DFT results

Pb₂Se₂VO₈Cl (#4)
functional: r2SCAN meta-GGA
unit-cell edge length a: 8.388 Å
length of lattice vector b: 5.298 Å
length of lattice vector c: 10.73 Å
crystal density: 5.907 g/cm3
average nearest-neighbor distance: 1.905 Å
angle β between the conventional lattice vectors a and c: 112.0 degrees
measured: a = 8.333, b = 5.317, c = 10.71 Å (single crystal, 293 K, single-crystal X-ray diffraction, on the paper's own axes); Pb2Se2VO8Cl (monoclinic): density = 5.926 g/cm³ (calculated from X-ray cell)

Hf₃Zr₃CN₅ (#10)
functional: DFT (PBEsol)
average volume per atom: 11.7 Å³ per atom

CaMgGe (#216)
functional: DFT-LDA
remark: doubtful
directionally averaged hole effective mass (harmonic mean): 1.169 m₀

TaCo (#187)
functional: DFT (PBEsol)
average volume per atom: 14.1 Å³ per atom